| compound | symmetry | case | lab value | theory | remark | calculated Eg [eV] |
|---|---|---|---|---|---|---|
| trigonal CaMg2Sb2 | P-3m1 | - | - | PBE+D3 | - | 0.84 |
| InGaS2 | - | sheet, on the lattice of InGaSe2 | - | HSE06 hybrid DFT | - | 1.86 |
| Hf5GaSn3 | P63/mcm | -0.5% uniaxial strain along [1-100] | - | r2SCAN meta-GGA | - | 0.00 |
| α-gallia | R-3c | biaxially strained by -0.5% in the (11-20) plane | unstrained Ga2O3 (α, corundum, R-3c): band gap = 5.1 eV | AM05 | - | 2.27 |
| orthorhombic Ge2SSe | Pmc21 | - | Ge2SSe (alloy, Pnma): band gap = 1.28 eV (optical absorption) | DFT-LDA | - | 0.52 |
| LaYO3 | P3m1 | -1.2% uniaxial strain along [1-100] | - | HSE06@PBE | - | 5.92 |
| rhombohedral Sc2InAlN4 | R3m | R3m ordering, 30% unlike pairs | - | GGA-PBE | - | 1.08 |
| ZnSnN2 | P3m1 | on the lattice of MnSnN2 | - | DFT-LDA | - | 0.00 |
| LuCu2Li | Fm-3m | - | - | revPBE | - | 0.00 |
| InGaSe2 | - | free-standing 2D crystal | - | TPSS | - | 1.62 |
| orthorhombic Mg3PAs | Pmm2 | +3% (001) biaxial strain, out-of-plane dimension fixed | - | GW (G₀W₀@PBE) | - | 1.75 |
| monoclinic In6AlPAs6 | Cm | - | - | vdW-DF-cx | doubtful: the gap is so narrow that the bands may be crossed or inverted | 0.04 |
| Cd2TiO4 | Pbam | on the lattice of Cd2SnO4 | - | HSE06 hybrid DFT | - | 2.85 |
| triclinic BiSbSeTe2 | P1 | - | - | r2SCAN+D3(BJ) | - | 0.39 |
| beta-gallium(II) sulfide | - | biaxially strained by +0.8% in the (0001) plane | unstrained GaS (P63/mmc): band gap = 2.5 eV | PBE+D3(BJ) | - | 1.44 |
| Mo4SeTe7 | P3m1 | +1.5% biaxial strain in the (0001) plane, other dimensions held | - | GGA-PBE | - | 0.27 |
| rhombohedral SnGeTe2 | R-3m | - | - | PBE0 | - | 0.98 |
| orthorhombic PbTiO2S | Amm2 | P = 4 GPa | - | optB86b-vdW | - | 0.86 |
| tetragonal Hf3SnS8 | P-4m2 | - | - | vdW-DF-C09 | - | 0.00 |
| tetragonal Ba3ZnP2O | P4/mmm | - | - | GGA-PBE | - | 0.57 |
| beta-Ca3Al2N4 | - | ε_[001] = +2%, uniaxial | - | MS2 | - | 2.93 |
| cubic germanium monotelluride | F-43m | - | GeTe (distorted rock salt, R3m): band gap = 0.6 eV | GGA-PBE | - | 0.00 |
| orthorhombic CrVSe4 | Imma | - | - | HSE06 hybrid DFT | - | 0.00 |
| MgGeN2 | P3m1 | - | MgGeN2 (Pna21): band gap = 4.28 eV (film, optical transmittance) | HSE06 hybrid DFT | - | 1.45 |
| W3MoSe8 | Imm2 | -1% biaxial strain in the (001) plane | - | DFT-LDA | - | 0.77 |
| tetragonal CuAlSiSe4 | I-4 | biaxially strained by -1.5% in the (001) plane | - | B3LYP | - | 3.19 |
| tetragonal PbSrGe2O6 | P4/mmm | lattice parameters set to BaSrGe2O6 values | - | PBE+D3(BJ) | - | 0.00 |
| HfZr2MoSi4 | Pmmm | - | - | GGA-PBE | - | 0.00 |
| cubic TaSTe | F-43m | - | - | HSE06+D3(BJ) | - | 0.00 |
| Ta2AlC MAX phase | - | - | band gap = 0 eV (211 MAX phase, a metal, no gap) | GGA-PBEsol | - | 0.00 |
| rhombohedral KLaAsCl | R3m | - | - | GGA-PBEsol | - | 1.76 |
| WNbO4 | Cmmm | - | - | revPBE | - | 0.00 |